Simulation summary

crystal & symmetry & system & theory & result & expt. \\
\hline
Al4 Ir6 Ta1 V1 & I4/mmm, No. 139 & +2.4% axial strain in the [001] direction & PBEsol & lattice parameter a 4.043 Å; c-axis lattice parameter 20.41 Å; crystal density 14.87 g/cm^3; average nearest-neighbor distance ⟨d$_{NN}$⟩ 2.615 Å; smallest first-neighbour distance of aluminum 2.589 Å; distance from aluminum to the furthest atom in its first coordination sphere 2.595 Å & - \\
Si7 Sn1 & R3m, No. 160 & - & r2SCAN & lattice parameter a 3.943 Å; c-axis lattice parameter 38.77 Å; crystal density 3.009 g/cm^3; average nearest-neighbor distance ⟨d$_{NN}$⟩ 2.376 Å; smallest first-neighbour distance of tin 2.498 Å; distance from tin to the furthest atom in its first coordination sphere 2.594 Å & - \\
In5As3SO2 & Pmm2 & +0.8% uniaxial strain along [100] & r2SCAN & lattice parameter a 3.998 Å; length of lattice vector b 12.55 Å; c-axis lattice parameter 5.778 Å; crystal density 4.943 g/cm^3; average nearest-neighbor distance ⟨d$_{NN}$⟩ 2.323 Å; smallest first-neighbour distance of arsenic 2.577 Å & - \\
Al1 In1 Sb2 & R3m, No. 160 & under biaxial strain of +1.5% in the (0001) plane & r2SCAN & lattice parameter a 4.569 Å; c-axis lattice parameter 21.89 Å; crystal density 4.850 g/cm^3; average nearest-neighbor distance ⟨d$_{NN}$⟩ 2.729 Å; smallest first-neighbour distance of antimony 2.672 Å; distance from antimony to the furthest atom in its first coordination sphere 2.841 Å & - \\
CaCo2SiSb & Fmm2 & - & r2SCAN & lattice parameter a 5.625 Å; length of lattice vector b 5.628 Å; c-axis lattice parameter 10.76 Å; crystal density 6.003 g/cm^3; average nearest-neighbor distance ⟨d$_{NN}$⟩ 2.460 Å; mean interatomic distance between antimony and its 4 nearest neighbouring atoms 2.484 Å & - \\
PbBiO2F & P21/m & -1.5% uniaxial strain along [001] & r2SCAN & lattice parameter a 6.597 Å; length of lattice vector b 3.868 Å; c-axis lattice parameter 7.689 Å; crystal density 8.508 g/cm^3; average nearest-neighbor distance ⟨d$_{NN}$⟩ 2.356 Å; smallest first-neighbour distance of oxygen 2.273 Å & - \\
Cs1 H6 Ir1 Pb1 & P3m1, No. 156 & - & r2SCAN & lattice parameter a 5.155 Å; c-axis lattice parameter 6.131 Å; crystal density 6.336 g/cm^3; average nearest-neighbor distance ⟨d$_{NN}$⟩ 1.898 Å & - \\
Ag1 Au1 Ca2 Te6 Y2 & Amm2, No. 38 & under biaxial strain of +1% in the (001) plane & r2SCAN & lattice parameter a 11.54 Å; length of lattice vector b 4.346 Å; c-axis lattice parameter 14.37 Å; crystal density 6.121 g/cm^3; average nearest-neighbor distance ⟨d$_{NN}$⟩ 2.910 Å; smallest first-neighbour distance of tellurium 2.741 Å & - \\
TiIr & Cmmm & -0.75% biaxial strain in the (001) plane & r2SCAN & lattice parameter a 5.893 Å; length of lattice vector b 6.791 Å; c-axis lattice parameter 2.937 Å; crystal density 13.57 g/cm^3; average nearest-neighbor distance ⟨d$_{NN}$⟩ 2.648 Å; smallest first-neighbour distance of iridium 2.648 Å & - \\
Cd1 Pb1 Se4 Sn2 & Pmmm, No. 47 & - & r2SCAN & lattice parameter a 4.196 Å; length of lattice vector b 6.034 Å; c-axis lattice parameter 8.435 Å; crystal density 6.787 g/cm^3; average nearest-neighbor distance ⟨d$_{NN}$⟩ 2.926 Å; smallest first-neighbour distance of tin 2.944 Å & - \\
CaCdGa3 & F222 & - & r2SCAN & lattice parameter a 6.092 Å; length of lattice vector b 6.093 Å; c-axis lattice parameter 11.24 Å; crystal density 5.757 g/cm^3; average nearest-neighbor distance ⟨d$_{NN}$⟩ 2.704 Å; mean interatomic distance between cadmium and its 4 nearest neighbouring atoms 2.677 Å & - \\
La2ZnGa3Al4 & P-4m2 & - & r2SCAN & lattice parameter a 4.367 Å; c-axis lattice parameter 10.64 Å; crystal density 5.400 g/cm^3; average nearest-neighbor distance ⟨d$_{NN}$⟩ 2.711 Å & - \\
Br1 La1 O1 & P4/nmm, No. 129 & at 0.5 GPa & r2SCAN & lattice parameter a 4.144 Å; c-axis lattice parameter 7.526 Å; crystal density 6.033 g/cm^3; average nearest-neighbor distance ⟨d$_{NN}$⟩ 2.695 Å; smallest first-neighbour distance of oxygen 2.394 Å; distance from oxygen to the furthest atom in its first coordination sphere 2.394 Å & Br1 La1 O1 (PbFCl type, P4/nmm) at ambient pressure: a = 4.145, c = 7.359 Å, density = 6.11 g/cm³ (X-ray density from lattice constants, X-ray diffraction) \\
Na2 O6 Sn1 Te1 & R3, No. 146 & - & r2SCAN & lattice parameter a 5.342 Å; c-axis lattice parameter 15.80 Å; crystal density 4.956 g/cm^3; average nearest-neighbor distance ⟨d$_{NN}$⟩ 2.026 Å; smallest first-neighbour distance of tellurium 1.929 Å; distance from tellurium to the furthest atom in its first coordination sphere 1.957 Å & - \\
In2 N3 Sc1 & P$\bar{3}$m1, No. 164 & under biaxial strain of -1.5% in the (0001) plane & r2SCAN & lattice parameter a 3.226 Å; c-axis lattice parameter 7.987 Å; crystal density 7.304 g/cm^3; average nearest-neighbor distance ⟨d$_{NN}$⟩ 2.278 Å; smallest first-neighbour distance of scandium 2.247 Å; distance from scandium to the furthest atom in its first coordination sphere 2.247 Å & - \\
Mo5 Nb2 Ti1 & I4/mmm, No. 139 & - & r2SCAN & lattice parameter a 6.366 Å; c-axis lattice parameter 6.366 Å; crystal density 9.184 g/cm^3; average nearest-neighbor distance ⟨d$_{NN}$⟩ 2.757 Å & - \\
O7 Sr2 V2 & C2/m, No. 12 & - & r2SCAN & lattice parameter a 7.605 Å; length of lattice vector b 9.711 Å; c-axis lattice parameter 4.994 Å; crystal density 3.573 g/cm^3; average nearest-neighbor distance ⟨d$_{NN}$⟩ 1.843 Å; lattice angle β of the conventional cell 101.3 ° & - \\
Sb1 Te2 & C2/m, No. 12 & - & r2SCAN+D3(BJ) & lattice parameter a 18.01 Å; length of lattice vector b 4.331 Å; c-axis lattice parameter 13.19 Å; crystal density 6.128 g/cm^3; average nearest-neighbor distance ⟨d$_{NN}$⟩ 2.800 Å; lattice angle β of the conventional cell 127.4 ° & - \\
S5 Se3 W4 & P3m1, No. 156 & at 0.5 GPa & r2SCAN+D3(BJ) & lattice parameter a 3.209 Å; c-axis lattice parameter 25.13 Å; crystal density 8.392 g/cm^3; average nearest-neighbor distance ⟨d$_{NN}$⟩ 2.445 Å; smallest first-neighbour distance of selenium 2.511 Å; distance from selenium to the furthest atom in its first coordination sphere 2.517 Å & - \\
Ba1 Bi4 Cs4 Sr3 & I$\bar{4}$2m, No. 121 & - & HSE06 & lattice parameter a 8.307 Å; c-axis lattice parameter 18.09 Å; crystal density 4.703 g/cm^3; average nearest-neighbor distance ⟨d$_{NN}$⟩ 3.578 Å; smallest first-neighbour distance of barium 3.496 Å; distance from barium to the furthest atom in its first coordination sphere 3.496 Å & - \\
YAlO3 & Pnma & -1.2% uniaxial strain along [100] & r2SCAN & lattice parameter a 5.262 Å; length of lattice vector b 7.404 Å; c-axis lattice parameter 5.194 Å; crystal density 5.379 g/cm^3; average nearest-neighbor distance ⟨d$_{NN}$⟩ 1.970 Å; smallest first-neighbour distance of yttrium 2.251 Å & YAlO3 (Pnma): a = 5.329, b = 7.37, c = 5.178 Å (single crystal, single-crystal X-ray diffraction, on the paper's own axes); unstrained YAlO3 (orthorhombic perovskite, Pnma): density = 5.35 g/cm³ \\
La4Mg3Ga & R-3m & - & r2SCAN & lattice parameter a 5.536 Å; c-axis lattice parameter 27.19 Å; crystal density 4.820 g/cm^3; average nearest-neighbor distance ⟨d$_{NN}$⟩ 3.311 Å; smallest first-neighbour distance of gallium 3.248 Å; distance from gallium to the furthest atom in its first coordination sphere 3.348 Å & - \\
Cu2 Mn1 Se4 Si1 & I$\bar{4}$2m, No. 121 & under biaxial strain of +1.6% in the (001) plane & HSE06 & lattice parameter a 5.770 Å; c-axis lattice parameter 10.75 Å; crystal density 4.880 g/cm^3; average nearest-neighbor distance ⟨d$_{NN}$⟩ 2.373 Å; smallest first-neighbour distance of selenium 2.299 Å; distance from selenium to the furthest atom in its first coordination sphere 2.605 Å & - \\
Ba3Sb2O8 & R-3m & -1.2% biaxial strain in the (0001) plane & HSE06 & lattice parameter a 6.033 Å; c-axis lattice parameter 21.46 Å; crystal density 5.769 g/cm^3; average nearest-neighbor distance ⟨d$_{NN}$⟩ 2.040 Å; smallest first-neighbour distance of antimony 1.862 Å; distance from antimony to the furthest atom in its first coordination sphere 1.870 Å & - \\
Mg1 S3 Zn2 & P3m1, No. 156 & - & r2SCAN & lattice parameter a 3.868 Å; c-axis lattice parameter 9.505 Å; crystal density 3.389 g/cm^3; average nearest-neighbor distance ⟨d$_{NN}$⟩ 2.348 Å; smallest first-neighbour distance of magnesium 2.399 Å; distance from magnesium to the furthest atom in its first coordination sphere 2.449 Å & - \\
SrAl4O7 & C2/c & +2% uniaxial strain along [010] & r2SCAN & lattice parameter a 12.99 Å; length of lattice vector b 9.210 Å; c-axis lattice parameter 5.526 Å; crystal density 3.219 g/cm^3; average nearest-neighbor distance ⟨d$_{NN}$⟩ 1.815 Å; smallest first-neighbour distance of aluminum 1.733 Å & SrAl4O7 (C2/c): a = 13.039, b = 9.011, c = 5.536 Å (crystal structure refinement, on the paper's own axes); SrAl4O7 (β, orthorhombic, Cmme): density = 4.84 g/cm³ (single crystal, X-ray density, phase prepared at high pressure) \\
Hg1 Mg1 O2 & R$\bar{3}$m, No. 166 & +1% axial strain in the [1$\bar{1}$00] direction & HSE06 & lattice parameter a 3.239 Å; c-axis lattice parameter 18.05 Å; crystal density 7.855 g/cm^3; average nearest-neighbor distance ⟨d$_{NN}$⟩ 2.017 Å; smallest first-neighbour distance of magnesium 2.123 Å; distance from magnesium to the furthest atom in its first coordination sphere 2.138 Å & - \\
B2 N1 P1 & P$\bar{4}$m2, No. 115 & at 2 GPa & r2SCAN & lattice parameter a 2.894 Å; c-axis lattice parameter 4.125 Å; crystal density 3.202 g/cm^3; average nearest-neighbor distance ⟨d$_{NN}$⟩ 1.732 Å; smallest first-neighbour distance of boron 1.683 Å; distance from boron to the furthest atom in its first coordination sphere 1.882 Å & - \\
Cd1 Mg1 O3 Zn1 & P3m1, No. 156 & -0.75% axial strain in the [1$\bar{1}$00] direction & r2SCAN & lattice parameter a 3.302 Å; c-axis lattice parameter 8.359 Å; crystal density 5.231 g/cm^3; average nearest-neighbor distance ⟨d$_{NN}$⟩ 1.996 Å; smallest first-neighbour distance of oxygen 1.940 Å; distance from oxygen to the furthest atom in its first coordination sphere 2.202 Å & - \\
Cd1 Cu2 S4 Si1 & I$\bar{4}$2m, No. 121 & - & r2SCAN & lattice parameter a 5.460 Å; c-axis lattice parameter 10.24 Å; crystal density 4.305 g/cm^3; average nearest-neighbor distance ⟨d$_{NN}$⟩ 2.235 Å & Cd1 Cu2 S4 Si1 (orthorhombic, Pmn21): density = 4.27 g/cm³ (X-ray density) \\
Cr1 Rh2 & P6$_{3}$/mmc, No. 194 & under biaxial strain of +2% in the (11$\bar{2}$0) plane & r2SCAN & lattice parameter a 2.685 Å; c-axis lattice parameter 13.07 Å; crystal density 10.65 g/cm^3; average nearest-neighbor distance ⟨d$_{NN}$⟩ 2.542 Å; smallest first-neighbour distance of chromium 2.542 Å; distance from chromium to the furthest atom in its first coordination sphere 2.685 Å & - \\
As1 Rh1 Ti1 & F$\bar{4}$3m, No. 216 & -1% axial strain in the [111] direction & HSE06 & lattice parameter a 5.816 Å; crystal density 7.622 g/cm^3; average nearest-neighbor distance ⟨d$_{NN}$⟩ 2.505 Å; smallest first-neighbour distance of titanium 2.502 Å; distance from titanium to the furthest atom in its first coordination sphere 2.524 Å; mean transverse strain ε$_{trans}$ 0.301 % & - \\